| Crystal | Space group | Theory | Cell volume per atom [Å³/atom] | measured |
|---|---|---|---|---|
| rhombohedral LaAlO₃ | R3̄c | LAK | 11.1 | volume 11.05 Å³/atom (diffraction) |
| ZrMoTeO₈ | P3m1 | PET-OMAD-S+D3(BJ) (machine-learned potential) | 16.5 | - |